| Crystal | Symmetry | System | Method | Remark | Result | expt. |
|---|---|---|---|---|---|---|
| Cu3PTe4 | Pmn2_1 | - | r2SCAN+rVV10 | - | bulk modulus 62 GPa | - |
| YIr3P | I4mm | (110) surface | r²SCAN | - | E_surf 1.84 J m⁻² | - |
| NiLaGe2 | Cmcm | - | r²SCAN | - | photon-energy span of the hyperbolic band 0.00 eV; CIELAB chroma 4; CIE 1976 lightness (L*) 73.8; a* value -1; CIE 1976 colour parameter b* 4; smallest eigenvalue of the plasma frequency tensor 3.30 eV | - |
| GaNaTe2 | I-42d | - | r²SCAN | - | calculated density 4.27 g cm⁻³; energy relative to the most stable decomposition products 5 meV per atom; cohesive energy (E_coh) 2.83 eV atom⁻¹ | - |
| In2BiAs | I-42d | - | Meep, on r2SCAN+rVV10 | - | wire-grid PER at 193 nm 11.2 dB; TM transmittance of the wire-grid polarizer at 193 nm 28 % | - |
| TaInMg2O6 | R3 | - | r2SCAN+rVV10 | - | shear modulus G 88 GPa; E 225 GPa | - |
| rock-salt ScS | - | - | r²SCAN | - | ρph(300 K) along the best-conducting direction (r2SCAN, SOC-corrected where applicable) 31.75 micro-ohm cm | - |
| NbK5O5 | Pbcm | - | HSE | - | calculated minimum direct band gap 2.85 eV | - |
| ZnInAsSe | Pmn21 | - | r2SCAN+rVV10 | - | bulk modulus 62 GPa | - |
| monazite-type LaAsO4 | P21/c | - | Boltzmann equation in r2SCAN | - | ratio of coherence conductivity κc to total lattice thermal conductivity κL at 300 K (BTE with the r2SCAN functional) 13.82 %; ratio of κL in the most conductive direction to that in the least conductive at 300 K (Boltzmann transport, r²SCAN) 1.30; lattice thermal conductivity along the least conductive direction at 300 K (BTE, r2SCAN) 2.39 W/m·K; mean fractional phonon linewidth at T = 300 K from r²SCAN Boltzmann transport calculations 2.29 %; κl,avg at T = 300 K (r²SCAN) 2.67 W/m·K | - |
| Zn4Rh3 | R-3 | - | isotropic Eliashberg theory in r2SCAN | - | Tc (iso. Eliashberg, r2SCAN, incl. any SOC correction) 0.0 K | - |
| Ti4CN3 | R-3m | - | r2SCAN, with independent particles | - | imaginary refractive index k of the film at 365 nm 1.41; n_film(365 nm) 2.75 | - |
| FeNiCsF6 | Imma | - | HSE | without scattering by spins | a-axis lattice thermal conductivity at 300 K (BTE, HSE06) 1.32 W/m·K; lattice contribution to the thermal conductivity along b at 300 K (Boltzmann transport, HSE06 hybrid functional) 1.54 W/m·K; c-axis κl at T = 300 K obtained by solving the BTE at the HSE06 level 1.35 W/m·K; directionally averaged lattice thermal conductivity κL of the isotopically pure crystal at 300 K from the HSE06 phonon BTE 1.40 W/m·K; largest principal value of the lattice thermal conductivity tensor at 300 K (HSE06, phonon BTE) 1.54 W/m·K | - |
| Ga2ZnMg | P4/mmm | (212) facet | r²SCAN | - | E_vac − EF 3.97 eV | - |
| zinc-blende ZnS | - | - | r2SCAN+rVV10 | - | κL along a at 300 K (BTE, r2SCAN) 38.61 W/m·K; lattice contribution to the thermal conductivity along b at 300 K (Boltzmann transport, r2SCAN meta-GGA) 38.61 W/m·K; lattice contribution to the c-axis thermal conductivity at 300 K from Boltzmann transport theory at the r2SCAN level 38.61 W/m·K; Λ50 at 300 K (phonon BTE, r2SCAN) 308.2 nm; directionally averaged lattice thermal conductivity κl at 300 K for a monoisotopic composition (Peierls–Boltzmann equation, r2SCAN) 44.44 W/m·K; four-phonon contribution to the total scattering rate of heat-carrying phonons at 300 K (BTE, r2SCAN) 20.6 % | thermal conductivity 18.6 W/(m K) (polycrystal, 99.99% dense, 300 K, steady-state longitudinal heat flow), thermal conductivity 27 W/(m K) (300 K) |
| BiAl(BO3)2 | R-3 | carriers: electrons | HSE | - | minimum vertical separation between the two lowest conduction bands near the CBM (HSE06 without SOC, up to 5 eV) 0.16 eV | - |
| PtZr2Si2 | Immm | - | r2SCAN+rVV10 | - | volume 16.8 Å^3/atom | - |
| SnTi2O6 | P-31m | - | r²SCAN | - | volume 10.8 Å^3/atom | - |
| Hg2MgTe3 | Imm2 | - | r²SCAN | - | r2SCAN electron-phonon coupling constant λ at a doping of 0.1 holes per atom 0.31; ω_log (r2SCAN, 0.1 holes/atom) 5.1 meV; superconducting Tc from an anisotropic r2SCAN calculation at a hole concentration of 0.1 per atom 0.0 K; r2SCAN superconducting transition temperature at a doping of 0.1 holes per atom 0.0 K | - |
| Nb2Te | P4/nmm | - | vdW-DF3-opt2 | - | volume 21.4 Å^3/atom | - |
| Si | - | - | r²SCAN | - | formation energy per atom 0.00 eV atom⁻¹ | - |
| Be2MgTe3 | Cc | - | r²SCAN | - | formation energy per atom -0.62 eV atom⁻¹ | - |
| chalcopyrite AgInSe2 | I-42d | - | r²SCAN | - | volume 28.1 Å^3/atom | volume 27.27 Å³/atom (diffraction) |
| AlScN2 | Pmc2_1 | temperature: 300, grain: 1 | HSE | - | largest principal value of the lattice thermal conductivity tensor at 300 K (HSE06, phonon BTE) 61.42 W/m·K; directionally averaged lattice thermal conductivity κL of the isotopically pure crystal at 300 K from the HSE06 phonon BTE 53.40 W/m·K; τ_4ph⁻¹/τ_tot⁻¹ for heat-carrying phonons at T = 300 K (HSE06, Boltzmann equation) 3.3 %; Λ at κ_cum/κL = 0.5 (HSE06 phonon BTE, 300 K) 79.3 nm; a-axis lattice thermal conductivity at 300 K (BTE, HSE06) 61.42 W/m·K; lattice contribution to the thermal conductivity along b at 300 K (Boltzmann transport, HSE06 hybrid functional) 40.27 W/m·K | - |